Computed values

Cd6Si2As5I5 in C2
functional: HSE06 hybrid DFT
computed direct gap Eg^dir: 1.83 eV
computed band-gap energy (incl. SOC): 1.68 eV

double perovskite La2MgGeO6
functional: HSE06 hybrid DFT
computed direct gap Eg^dir: 6.10 eV

SiS2 in C2/c
functional: HSE06 hybrid DFT
computed direct gap Eg^dir: 4.37 eV

Cd3I5 in C2/m
functional: HSE06 hybrid DFT
computed direct gap Eg^dir: 2.82 eV

Cs3Mg2Cl7 in I4/mmm
functional: r2SCAN meta-GGA
computed direct gap Eg^dir: 5.58 eV

Sb4As2Se3 in C2/m
functional: HSE06 hybrid DFT
computed direct gap Eg^dir: 0.10 eV
computed band-gap energy (incl. SOC): 0.00 eV

CuAl4P7 in I4_1/a
functional: HSE06 hybrid DFT
computed direct gap Eg^dir: 1.37 eV

Lu3TiV7PO24 in P1
functional: HSE06 hybrid DFT
computed direct gap Eg^dir: 2.67 eV
mass per unit volume: 5.50 g/cc
energy relative to competing phases: 165 meV per atom

BaGa2Si2Se8 in P422
functional: HSE06 hybrid DFT
computed direct gap Eg^dir: 2.80 eV

KNaTa2O6 in R3m
functional: HSE06 hybrid DFT
computed direct gap Eg^dir: 3.75 eV
computed band-gap energy (incl. SOC): 3.62 eV

AlPaCl8 in I-4
functional: HSE06 hybrid DFT
computed direct gap Eg^dir: 4.02 eV

In3AlAs4 in P-43m
functional: HSE06 hybrid DFT
computed direct gap Eg^dir: 1.03 eV
computed band-gap energy (incl. SOC): 0.91 eV

CuGeSiP3 in Cc
functional: r2SCAN meta-GGA
computed direct gap Eg^dir: 0.83 eV

TaRuAs in F-43m
functional: HSE06 hybrid DFT
computed direct gap Eg^dir: 1.76 eV
computed band-gap energy (incl. SOC): 1.32 eV

Nb4Pt4In3Ga in P-43m
functional: DFT (PBEsol)
computed direct gap Eg^dir: 0.46 eV

BAs in R3m
functional: HSE06+D3
computed direct gap Eg^dir: 3.54 eV
computed band-gap energy (incl. SOC): 1.79 eV
mass per unit volume: 5.41 g/cc
energy relative to competing phases: -15 meV per atom
lab value: BAs (F-43m): smallest direct gap 4.12 eV (298 K, ellipsometry); BAs (zincblende, F-43m): band gap 1.83 eV (single crystal, UV-Vis transmission), density 5.22 g/cm³ (300 K)

DyIn3O6 in I2_12_12_1
functional: HSE06 hybrid DFT
remark: 4f levels left out
computed direct gap Eg^dir: 3.15 eV
computed band-gap energy (incl. SOC): 3.12 eV

alpha-ZnP2O6 in C2/c
functional: HSE06 hybrid DFT
computed direct gap Eg^dir: 7.07 eV
mass per unit volume: 3.55 g/cc
energy relative to competing phases: 10 meV per atom
lab value: ZnP2O6 (amorphous): density 2.88 g/cm³ (melt-quenched glass)

Nb2TeSe3I4 in Cm
functional: r²SCAN+rVV10
computed direct gap Eg^dir: 1.18 eV

KNaO in P4/nmm
functional: HSE06 hybrid DFT
computed direct gap Eg^dir: 3.94 eV

CaPbAlNbO6 in R3
functional: HSE06 hybrid DFT
computed direct gap Eg^dir: 4.23 eV
computed band-gap energy (incl. SOC): 3.84 eV

Li2MgSnSe4 in Aem2
functional: HSE06 hybrid DFT
computed direct gap Eg^dir: 2.65 eV
computed band-gap energy (incl. SOC): 2.57 eV
lab value: Li2MgSnSe4 (orthorhombic diamond-like, Pmn21): band gap 2.62 eV (powder, 300 K, UV-vis-NIR diffuse reflectance); Li2MgSnSe4 (orthorhombic): band gap 2.62 eV

LiMo3Re3Te8 in R3
functional: HSE06 hybrid DFT
computed direct gap Eg^dir: 1.31 eV

Ge7Si in R3m
functional: HSE06 hybrid DFT
computed direct gap Eg^dir: 0.88 eV
computed band-gap energy (incl. SOC): 0.79 eV